Calculated properties

crystal; space group; case; functional; calculated electronic band gap [eV]; experiment
CaSrSb; #139; -; r2SCANh; 0.77; -
Zn4RhSc; #216; uniaxial [001] strain of +1.2%; HSE06; 0.50; -
elpasolite ScKCs2Cl6; -; -; HSE06; 5.71; -
ordered Sn0.5Ge0.125Si0.375; #160; -; BEEF-vdW; 0.00; -
PdCsBr3; #12; -; PBEsol; 1.25; -
Cd2CaO3; #164; -; HLE16; 2.18; -
alpha-Si3N4; -; -; HSE06; 6.14; optical gap = 5.6 eV (powder, diffuse reflectance edge)
SnGaYAg; #47; same cell size and shape as MgYGaSn; r2SCAN+rVV10; 0.00; -
Ba2SiO4; #70; same cell size and shape as Sr2SiO4; HSE06; 6.09; -
AlY3N4; #160; -; HISS; 3.25; -
stannite-type SnCdCu2S4; -; +2.4% strain along the [001] axis, no transverse cell relaxation; HSE06; 1.17; unstrained SnCdCu2S4 (tetragonal, I-42m): band gap = 1.39 eV
Ti6C; P-31m; -; HSE06; 0.00; -
GaTi2Ge3; #38; (001) plane strained biaxially by +1.6%; HSE06; 0.00; -
InCaSr2N3; #123; -; HSE06; 0.00; -
Pb3S2Se; P-3m1; -; HISS+SOC; 0.27; -
La2PdCuGe2; P-6m2; on the lattice of La2NiCuGe2; SOGGA; 0.00; -